Compound, Symmetry, Functional, Result, observed
Cs2LaNpS4, P-3m1, r²SCAN+rVV10, Np local moment 3.70 μ_B, -
MnSbS2, R-3m, r2SCAN, Mn local moment 3.77 μ_B; Sb local moment 0.04 μ_B; S local moment -0.05 μ_B, -
MnCo3, Pmmn, r2SCAN, Mn local moment 3.38 μ_B, "Co0.75Mn0.25 (alloy, Fm-3m): ordered moment 0.21 μB (for Mn, average moment)"
RbMnPaO5, Cc, r²SCAN+U, Mn local moment 2.41 μ_B; Pa local moment 0.05 μ_B, -
Zr3Co8Zn, R3m, r2SCAN, Zn local moment -0.03 μ_B, -
TiCoRhCu, Pmmm, r2SCAN, Ti local moment -0.41 μ_B; Co local moment 1.37 μ_B; Rh local moment 0.16 μ_B, -
Ti4Co3Rh, R-3m, r2SCAN, Rh local moment 0.25 μ_B, -
C17H13ClCuN2O6, P-1, r²SCAN+rVV10, Cu local moment 0.65 μ_B, -
Sc4Fe2In5, P2/m, r2SCAN, Fe local moment 2.30 μ_B, -
BaMg2RhGa, P4/mmm, r2SCAN, Ba local moment 0.08 μ_B; Rh local moment 0.04 μ_B, -
Co2NiGa2, Cmcm, r2SCAN, Ni local moment 0.19 μ_B, -
Cr3Mn, P4/mmm, r2SCAN, Mn local moment 3.60 μ_B, -
Co2Pd2Pt5, P-1, r2SCAN, Co local moment 2.30 μ_B; Pd local moment 0.32 μ_B, -
V4Cr3Ir, P4/mmm, r2SCAN, V local moment -1.04 μ_B; Ir local moment 0.24 μ_B, -
TlNiFe2Cl8, Cm, r²SCAN+U+rVV10, Ni local moment -1.64 μ_B, -
Pd5Pt, Cmmm, r2SCAN, Pt local moment 0.43 μ_B, -